C10H14O4Pd [P-1, triclinic] / LDA / harmonic average of the effective mass of holes over crystal directions 1.961 m_e
Mo5Al2 [C2/m, monoclinic] / PET-OMAD-S (machine-learned potential) / E_f -0.1 eV per atom
ZnHg2PbTe4 [I-4, tetragonal] / LDA (remark: doubtful: it includes the strain energy of another functional's geometry) / E_f -0.1 eV per atom
Sr2MnWO6 [P21/c], +0.8% biaxial strain in the (100) plane / r²SCAN (remark: not the ground state) / maximum site-projected spin moment 4.325 μ_B / E(ε) − E(0) 1.230 meV/atom / ⟨σ_∥⟩ (tension positive) 1.906 GPa; vs experimental value: unstrained Sr2MnWO6 (P21/c): ordered moment 4.54 μB (for Mn, 2.4 K, neutron powder diffraction)
Hf2GaRbO6 [P4/mmm, tetragonal], +4.5% biaxial strain in the (110) plane / MACE-MPA-0+D3(BJ) (machine-learned potential) / V/N 16 Å³ per atom
AgWSr2O6 [C2/m, monoclinic], +3.6% uniaxial strain along [001] / r2SCAN+rVV10 / mean density of states in a window of roughly ±0.2 eV centred on E_F 0.304 states/eV per atom
Sr3Ga3Ge2TaO14 [P321, trigonal], +2% biaxial strain in the (0001) plane / r²SCAN / V/N 14 Å³ per atom
Hg3Mg2S4Se [I-4m2, tetragonal] / PBEsol / minimum optical phonon frequency ω_min at the Γ point (imaginary modes negative) 25.28 cm^-1
Ga4AgCuPt2 [Pm, monoclinic] / HSE06 / E_f -0.4 eV per atom
Sn2PdBa [Pnma, orthorhombic] / PBEsol / V/N 26 Å³ per atom
La2UO6 [P-3m1, trigonal] / r²SCAN / harmonic average of the effective mass of holes over crystal directions 1.761 m_e
ZrCdAl2 [P4/mmm], on the lattice of ZrGaAl2 / r²SCAN / theoretical band gap 0.0 eV
HfSc5N6 [C2/m, monoclinic], -1.5% uniaxial strain along [100], other dimensions held / PET-OMAD-S (machine-learned potential) / E(ε) − E(0) 3.368 meV/atom / uniaxial stress σ (positive in tension) -6.573 GPa
RhBa4P [C2/m, monoclinic], +0.8% biaxial strain in the (001) plane / r²SCAN / lattice constant a 16.20 Å / b-axis length 4.619 Å / lattice parameter c 7.944 Å / volumetric mass density 3.874 g cm⁻³ / average nearest-neighbour interatomic distance 3.080 Å / shortest center-to-vertex distance in the P coordination polyhedron 3.137 Å
Ga3BP4 [I-42m, tetragonal], at 12 GPa / GFN1-xTB (tight binding) / V/N 18 Å³ per atom
La4SbAs2Te [P2/m, monoclinic] / r2SCAN+SOC / E_f -1.8 eV per atom